1. Be₃GePN₅ [C2, no. 5], (201) surface: r2SCAN meta-GGA E_surf 2.50 J/m²
2. ScNbN [P4/nmm, no. 129]: r2SCAN meta-GGA magnetic moment per atom 0.00 μB per atom
3. Ge₃Se₅F₂ [P1̄, no. 2]: r²SCAN+rVV10 computed band-gap energy 1.64 eV
4. DySF [P4/nmm]: HSE06 hybrid DFT (remark: 4f levels left out) computed band-gap energy 2.16 eV
5. Sc₂C (discandium carbide) [Fd3̄m, no. 227]: r2SCAN meta-GGA average volume per atom 17.7 Å^3/atom
6. β-TaON [P21/c]: HSE06 hybrid DFT magnetic moment per atom 0.00 μB per atom
7. Zn₃(BO₃)₂ (trizinc diborate) [P1̄, no. 2]: r²SCAN+rVV10 average volume per atom 11.1 Å^3/atom [measured: Zn3(BO3)2 (Cc): volume = 11.16 Å³/atom (diffraction)]
8. AgCu₆O₈ [Pmn2₁, no. 31]: r2SCAN meta-GGA ρ_calc 6.13 g/cm3, energy relative to competing phases 53 meV/atom, atomization energy per atom 3.86 eV/atom, DOS at the Fermi level 0.27 per eV per atom
9. Zr2Sn [P63/mmc]: DFT (PBEsol) incompressibility 117 GPa
10. Ba4InAs3Te [Pbam], neutral Te vacancy, Te-rich: r²SCAN+rVV10 defect formation energy 4.30 eV
11. Sr₂CrWO₆ [I4/m, no. 87], (001) surface: r2SCAN meta-GGA E_surf 1.31 J/m²
12. ScHfFeCoSi₂ [Pmn2₁, no. 31]: r2SCAN meta-GGA incompressibility 139 GPa